DFT results

Within r²SCAN+D4, ordered TiNI0.5Br0.5 [No. 11] is found to have a heat of formation of -1.52 eV/atom.
Within r2SCAN, Pb2MgMoO6 [No. 146] is found to have a volume per atom of 12.8 Å³/atom.
Within r²SCAN+rVV10, Tl2SnCl6 (thallium hexachlorostannate) [No. 225] is found to have a dn_avg/dP of 42.26 10⁻³ per GPa, a stress-optical constant C_max of 18.77 per TPa, a maximum acousto-optic figure of merit M_2 for longitudinal waves of 57.65 10⁻¹⁵ s³/kg and a max. Brillouin FOM (n⁷p²/ρv) of 530 10⁻⁹ m² s/kg.
Zr2Mo3Al [No. 194] was studied in anisotropic Eliashberg theory in r²SCAN, where its anisotropic Eliashberg T_c (r2SCAN) equals 2.9 K.
SrHgGeSe4 [Ama2] was studied in HSE06, where its computed band gap equals 1.98 eV. As measured, it has an optical gap of 2.42 eV (at an unstated temperature).
Within r2SCAN, Rh3Zn [No. 139] is found to have a ρ of 11.43 g/cm3, a signed distance to the hull of all other phases (positive above) of 16 meV atom⁻¹, a cohesive energy E_c of 4.65 eV/atom and a D(E_F) of 0.65 per eV per atom.
Within HSE06, NaBeF3 (sodium trifluoroberyllate) [No. 9] is found to have a computed band gap of 8.88 eV.
ordered Ba0.5Ca0.5CO3 [No. 148] was studied in PBEsol, where its heat of formation equals -2.33 eV/atom.
Within r²SCAN+rVV10, ordered CaTa0.5Nb0.5N2 [No. 166] is found to have a total magnetic moment per atom of 0.00 μ_B/atom.
DyGeBO5 [No. 144] was studied in PBEsol, where its heat of formation equals -2.61 eV/atom.
Within the learned potential PET-MAD, at its own relaxed structure and not DFT's, MoAl3 [Pm-3n] is found to have a V_0 (MLIP-relaxed structure) of 15.66 Å³/atom, a MLIP formation energy (MLIP-relaxed structures) of 0.024 eV/atom and a MLIP energy above competing phases (MLIP-relaxed structures) of 376 meV atom⁻¹. In experiments on MoAl3 (Cm), the volume is 15.11 Å³/atom (diffraction).
HfTaTc [No. 63] was studied in r2SCAN, where its heat of formation equals -0.40 eV/atom.
Within r2SCAN, Sr2PbN [No. 63] is found to have an RMS Fermi velocity v_F,rms of 7.93 10⁵ m/s and a ratio of the largest to the intermediate plasma frequency (r2SCAN) of 2.0.
RuOsGe3 [No. 60] (gap: HSE06, wavelength: 589, thickness: 500) was studied in r²SCAN+rVV10, where its computed Kane energy parameter of the lowest vertical band-to-band transition equals 0.09 eV.
TaOCl3 [No. 71] was studied in r²SCAN+rVV10, where its heat of formation equals -2.07 eV/atom. When TaOCl3 (phase not stated) is measured, the formation enthalpy is -213.3 kcal/mol (298 K).
BaSn2S2 [No. 164] was studied in r2SCAN, where its volume per atom equals 34.9 Å³/atom.